Computed values

Compound & Symmetry & System & expt. & Theory & Remark & Result \\
\hline
ilmenite-type ZnSnO3 & R-3, #148 & - & - & GGA-PBEsol & - & arithmetic mean of the Voigt and Reuss shear moduli 44.46 GPa; Hill Young's modulus EH 122.2 GPa; elastic tensor component C11 293.6 GPa; elastic tensor component C12 150.1 GPa; elastic tensor component C13 99.03 GPa \\
Cd2ZnS2Se & P3m1, #156 & - & - & PBE+D3(BJ) & - & arithmetic mean of the Voigt and Reuss shear moduli 17.04 GPa; Hill Young's modulus EH 46.49 GPa; elastic tensor component C11 82.86 GPa; elastic tensor component C12 42.51 GPa; elastic tensor component C13 41.03 GPa \\
MnFeCo3Ni3 & P4mm, #99 & - & - & MACE-MPA-0 (machine-learned potential) & - & arithmetic mean of the Voigt and Reuss shear moduli 84.94 GPa; Hill Young's modulus EH 218.9 GPa; elastic tensor component C11 233.3 GPa; elastic tensor component C12 144.0 GPa; elastic tensor component C13 137.4 GPa; elastic tensor component C33 250.8 GPa \\
Ta5WN3 & Cm, #8 & - & - & MACE-MPA-0 (machine-learned potential) & - & arithmetic mean of the Voigt and Reuss shear moduli 109.9 GPa; Hill Young's modulus EH 293.7 GPa; Poisson's ratio (Hill) 0.336; longitudinal sound velocity vl (polycrystalline) 5.338 km s⁻¹; aggregate shear-wave velocity VS 2.656 km s⁻¹; elastic Debye temperature θD 373.7 K \\
Nb4CN2 & I4/mmm & - & - & SevenNet-0 (machine-learned potential) & - & arithmetic mean of the Voigt and Reuss shear moduli 78.41 GPa; Hill Young's modulus EH 211.3 GPa; elastic tensor component C11 443.7 GPa; elastic tensor component C12 108.5 GPa; elastic tensor component C13 155.8 GPa; elastic tensor component C33 351.5 GPa \\
Ga4Al2P5As & Pmm2, #25 & - & - & GFN1-xTB (tight binding) & - & arithmetic mean of the Voigt and Reuss shear moduli 35.10 GPa; Hill Young's modulus EH 89.71 GPa; Poisson's ratio (Hill) 0.278; estimated Vickers hardness (empirical correlation) 5.299 GPa; longitudinal sound velocity vl (polycrystalline) 5.710 km s⁻¹; aggregate shear-wave velocity VS 3.166 km s⁻¹ \\
hexagonal Na3Sb & - & in the unit cell of Na3Bi & - & PET-OMat-S (machine-learned potential) & - & arithmetic mean of the Voigt and Reuss shear moduli 8.72 GPa; Hill Young's modulus EH 21.62 GPa; elastic tensor component C11 28.48 GPa; elastic tensor component C12 11.02 GPa; elastic tensor component C13 2.69 GPa; elastic tensor component C33 35.12 GPa \\
Li2TaNbO6 & R-3, #148 & - & - & PET-OMAD-S (machine-learned potential) & - & arithmetic mean of the Voigt and Reuss shear moduli 89.68 GPa; Hill Young's modulus EH 221.7 GPa; elastic tensor component C11 250.5 GPa; elastic tensor component C12 49.12 GPa; elastic tensor component C13 102.2 GPa; elastic tensor component C33 261.5 GPa \\
BaCd2Sb2 & P-3m1, #164 & - & - & GGA-PBE & - & arithmetic mean of the Voigt and Reuss shear moduli 14.67 GPa; Hill Young's modulus EH 39.37 GPa; elastic tensor component C11 75.20 GPa; elastic tensor component C12 26.52 GPa; elastic tensor component C13 25.96 GPa; elastic tensor component C33 66.85 GPa \\
Cd2Ag3In3 & P-6m2, #187 & - & - & PET-MAD-S 1.6 (machine-learned potential) & - & arithmetic mean of the Voigt and Reuss shear moduli 15.41 GPa; Hill Young's modulus EH 42.59 GPa; elastic tensor component C11 74.22 GPa; elastic tensor component C12 54.11 GPa; elastic tensor component C13 47.26 GPa; elastic tensor component C33 99.63 GPa \\
NaLi2CuZrSe4 & P-42m, #111 & - & - & PET-OMat-S (machine-learned potential) & - & arithmetic mean of the Voigt and Reuss shear moduli 7.70 GPa; Hill Young's modulus EH 20.95 GPa; elastic tensor component C11 42.57 GPa; elastic tensor component C12 12.80 GPa; elastic tensor component C13 14.97 GPa; elastic tensor component C33 55.53 GPa \\
Cu3SbS3 & R3c, #161 & - & - & PET-OMat-S+D3(BJ) (machine-learned potential) & - & arithmetic mean of the Voigt and Reuss shear moduli 18.21 GPa; Hill Young's modulus EH 48.63 GPa; elastic tensor component C11 68.19 GPa; elastic tensor component C12 36.21 GPa; elastic tensor component C13 42.15 GPa; elastic tensor component C33 64.98 GPa \\
SnSi5 & P3m1, #156 & in the unit cell of GeSi5 & - & GFN1-xTB (tight binding) & - & arithmetic mean of the Voigt and Reuss shear moduli 32.81 GPa; Hill Young's modulus EH 88.75 GPa; elastic tensor component C11 148.1 GPa; elastic tensor component C12 78.68 GPa; elastic tensor component C13 67.73 GPa; elastic tensor component C33 177.9 GPa \\
RbMgF3 & Pm-3m & on the lattice of KMgF3 & - & r2SCAN meta-GGA & - & arithmetic mean of the Voigt and Reuss shear moduli 61.26 GPa; Hill Young's modulus EH 153.5 GPa; elastic tensor component C11 181.4 GPa; elastic tensor component C12 64.30 GPa; elastic tensor component C44 63.16 GPa \\
Ga3AlP2Sb2 & Amm2, #38 & - & - & MACE-MPA-0 (machine-learned potential) & - & arithmetic mean of the Voigt and Reuss shear moduli 32.53 GPa; Hill Young's modulus EH 83.26 GPa; Poisson's ratio (Hill) 0.280; estimated Vickers hardness (empirical correlation) 4.912 GPa; longitudinal sound velocity vl (polycrystalline) 4.855 km s⁻¹; aggregate shear-wave velocity VS 2.684 km s⁻¹ \\
Hg2SSe & Pmc21, #26 & - & - & GGA-PBEsol & doubtful & arithmetic mean of the Voigt and Reuss shear moduli 13.99 GPa; Hill Young's modulus EH 38.68 GPa; Poisson's ratio (Hill) 0.383; longitudinal sound velocity vl (polycrystalline) 3.072 km s⁻¹; aggregate shear-wave velocity VS 1.339 km s⁻¹; elastic Debye temperature θD 149.6 K \\
Pb4SSeTe2 & P2/m, #10 & - & - & MACE-MPA-0 (machine-learned potential) & - & arithmetic mean of the Voigt and Reuss shear moduli 21.54 GPa; Hill Young's modulus EH 55.11 GPa \\
SrS & Fm-3m, #225 & in the unit cell of SrSe & - & GGA-PBE & - & arithmetic mean of the Voigt and Reuss shear moduli 24.69 GPa; Hill Young's modulus EH 57.32 GPa; elastic tensor component C11 58.24 GPa; elastic tensor component C12 13.11 GPa; elastic tensor component C44 26.22 GPa \\
Zr6BSnSi & P-62c & - & - & PET-OMat-S (machine-learned potential) & - & arithmetic mean of the Voigt and Reuss shear moduli 62.80 GPa; Hill Young's modulus EH 160.0 GPa; highest Γ-point phonon frequency of the simulation cell 494.2 cm^-1; ΔE relative to the P-6 configuration 22.55 meV per atom \\
Zr2Mo2InTe8 & Imm2, #44 & - & - & MACE-MPA-0 (machine-learned potential) & - & arithmetic mean of the Voigt and Reuss shear moduli 21.94 GPa; Hill Young's modulus EH 56.03 GPa \\
Ag3SbSe3 & R3c, #161 & - & - & PET-OMat-S+D3(BJ) (machine-learned potential) & - & arithmetic mean of the Voigt and Reuss shear moduli 10.89 GPa; Hill Young's modulus EH 29.01 GPa; elastic tensor component C11 49.25 GPa; elastic tensor component C12 28.10 GPa; elastic tensor component C13 15.68 GPa; elastic tensor component C33 45.11 GPa \\
rutile MnF2 & P42/mnm, #136 & - & shear modulus 30 GPa (single crystal, Voigt-Reuss-Hill average of measured single-crystal constants), ordered moment 5 μB (rutile, for Mn), Poisson's ratio 0.349 (rutile, 293 K, Hill average of single-crystal constants, pulse ultrasonic), longitudinal speed of sound 5.779 km/s (rutile, 300 K, Hill average of single-crystal constants, pulse ultrasonic) & GGA-PBEsol & - & arithmetic mean of the Voigt and Reuss shear moduli 27.40 GPa; Hill Young's modulus EH 74.93 GPa; maximum site-projected spin moment 4.101 μB; Poisson's ratio (Hill) 0.367; longitudinal sound velocity vl (polycrystalline) 5.716 km s⁻¹ \\
Sb5As3 & Cm, #8 & - & - & PET-MAD-S 1.6 (machine-learned potential) & doubtful: it relaxed to a cell whose proportions differ from the given one's by over 8% & arithmetic mean of the Voigt and Reuss shear moduli 14.38 GPa; Hill Young's modulus EH 35.91 GPa \\
GeSSe & P3m1 & - & - & rev-vdW-DF2 & - & arithmetic mean of the Voigt and Reuss shear moduli 19.43 GPa; Hill Young's modulus EH 49.91 GPa; elastic tensor component C11 116.0 GPa; elastic tensor component C12 41.39 GPa; elastic tensor component C13 20.23 GPa; elastic tensor component C33 31.44 GPa \\
AlSb & F-43m, #216 & - & shear modulus 33 GPa (polycrystal, 298 K), Young's modulus 83 GPa (polycrystal, 298 K), C11 89.39 GPa (sphalerite, 300 K, ultrasonic wave propagation), C12 44.3 GPa (300 K), C44 41.55 GPa (sphalerite, 300 K, ultrasonic wave propagation) & r2SCAN meta-GGA & - & arithmetic mean of the Voigt and Reuss shear moduli 32.33 GPa; Hill Young's modulus EH 81.30 GPa; elastic tensor component C11 86.01 GPa; elastic tensor component C12 40.73 GPa; elastic tensor component C44 41.06 GPa \\
YInN2 & R-3m & - & - & PET-OMAD-S (machine-learned potential) & - & arithmetic mean of the Voigt and Reuss shear moduli 83.88 GPa; Hill Young's modulus EH 215.4 GPa; elastic tensor component C11 317.3 GPa; elastic tensor component C12 112.9 GPa; elastic tensor component C13 91.65 GPa; elastic tensor component C33 277.2 GPa \\
geikielite (MgTiO3) & R-3, #148 & - & - & r2SCAN meta-GGA & - & arithmetic mean of the Voigt and Reuss shear moduli 95.19 GPa; Hill Young's modulus EH 242.6 GPa; elastic tensor component C11 345.0 GPa; elastic tensor component C12 145.5 GPa; elastic tensor component C13 91.33 GPa \\
MgCd4ZnTe6 & Cm, #8 & - & - & PET-MAD-S 1.6+D3(BJ) (machine-learned potential) & - & arithmetic mean of the Voigt and Reuss shear moduli 13.78 GPa; Hill Young's modulus EH 37.15 GPa; Poisson's ratio (Hill) 0.348; longitudinal sound velocity vl (polycrystalline) 3.289 km s⁻¹; aggregate shear-wave velocity VS 1.589 km s⁻¹; elastic Debye temperature θD 165.6 K \\
B2 CoTi & Pm-3m & - & shear modulus 54 GPa, Young's modulus 143 GPa, C11 203 GPa (rectangular parallelepiped resonance), C12 129 GPa (rectangular parallelepiped resonance), C44 68 GPa (rectangular parallelepiped resonance) & PET-OMat-S (machine-learned potential) & - & arithmetic mean of the Voigt and Reuss shear moduli 62.05 GPa; Hill Young's modulus EH 163.1 GPa; elastic tensor component C11 221.3 GPa; elastic tensor component C12 108.4 GPa; elastic tensor component C44 66.10 GPa \\
Heusler LiAg2Sn & Fm-3m & - & - & PET-MAD-S 1.6 (machine-learned potential) & - & arithmetic mean of the Voigt and Reuss shear moduli 22.37 GPa; Hill Young's modulus EH 60.11 GPa; elastic tensor component C11 73.35 GPa; elastic tensor component C12 59.34 GPa; elastic tensor component C44 46.12 GPa; Poisson's ratio (Hill) 0.344 \\
wurtzite AlAs & P63mc, #186 & - & AlAs (F-43m): shear modulus 42.4 GPa, Young's modulus 116 GPa & DFT-LDA & - & arithmetic mean of the Voigt and Reuss shear moduli 39.79 GPa; Hill Young's modulus EH 101.5 GPa; elastic tensor component C11 134.3 GPa; elastic tensor component C12 52.84 GPa; elastic tensor component C13 37.87 GPa \\
cubic perovskite SrSnO3 & - & - & - & optB88-vdW & - & arithmetic mean of the Voigt and Reuss shear moduli 90.75 GPa; Hill Young's modulus EH 222.5 GPa; elastic tensor component C11 265.8 GPa; elastic tensor component C12 70.10 GPa; elastic tensor component C44 86.32 GPa \\